When CoNiAl5 [Cm] is calculated with DFT (PBEsol), the heat of formation is -0.2 eV per atom. When TiRuPtSi2 [#119] is calculated with PET-OMat-S (machine-learned potential), the minimum optical phonon frequency ω_min at the Γ point (imaginary modes negative) is 68.45 cm-1. We ran DFT (r2SCAN) on delafossite CuRhO2 [#166] (-1.6% uniaxial strain along [1-100]) and found that its E_strain is 1.604 meV per atom and its uniaxial stress (+ tensile, − compressive) is -2.553 GPa. We ran DFT (r2SCAN) on LaYAl2O6 [#155] (+3.6% uniaxial strain along [11-20]) (remark: doubtful: the cells may differ in a second way, such as a distortion that only some of them made, so their differences needn't come from the stated change) and found that its direction-averaged hole mass mh (harmonic mean) is 1.108 mₑ and its E_strain is 12.35 meV per atom. When InGaAl2Sb4 [Cm] is calculated with DFT (r2SCAN), the cell volume per atom is 31 Å^3/atom. When SiZr2TiO8 [#25] is calculated with hybrid DFT (HSE06), the calculated direct band gap is 3.868 eV. We ran DFT (PBE) on NaCl-type tin antimonide and found that its bulk elastic modulus is 49 GPa. When Fe2SeTe [P4mm] (-3.6% biaxial strain in the (001) plane, other dimensions held) is calculated with DFT-LDA, the magnetization M is 0.9 μB per atom. We ran rev-vdW-DF2 on SbAlO3 [P4mm] (at 1 GPa) and found that its a-axis lattice constant is 3.587 Å, its unit cell dimension c is 4.443 Å, its crystal density is 5.715 g/cm^3, its mean nearest-neighbor separation is 1.909 Å, its min. O–1NN distance is 1.766 Å and its longest O bond length in the first coordination shell is 1.881 Å. We ran PBE+D3(BJ) on MgCdZn2O4 [#156] (+0.75% biaxial strain in the (0001) plane) and found that its direction-averaged hole mass mh (harmonic mean) is 0.604 mₑ. When W4Ag3 [#42] (-4.5% uniaxial strain along [001]) is calculated with r2SCAN+D3(BJ)-ATM+SOC, the calculated electronic band gap is 0.0 eV. We ran PBE+U on NaMnZrO4 [#74] and found that its heat of formation is -2.8 eV per atom. We ran DFT (PBE) on Zn2InAl3O8 [#8] (-1% uniaxial strain along [100]) and found that its longest O bond length in the first coordination shell is 2.236 Å and its mean lateral strain ε_lat is 0.284 %. We ran DFT (PBE) on Al3Fe [#221] (remark: doubtful) and found that its D(E) averaged from about 0.2 eV below to about 0.2 eV above EF is 0.744 states/eV per atom and its Fermi velocity averaged over the Fermi surface is 3.678 10⁵ m/s. We ran MACE-MPA-0 (machine-learned potential) on tetragonal BaTiO3 [P4mm] (-0.5% uniaxial strain along [001]) and found that its cell volume per atom is 13 Å^3/atom. When unstrained BaTiO3 (P4mm) is measured, the volume is 12.86 Å³/atom (diffraction). We ran DFT (PBEsol) on Sc2InGaN4 [#10] and found that its cell volume per atom is 11 Å^3/atom.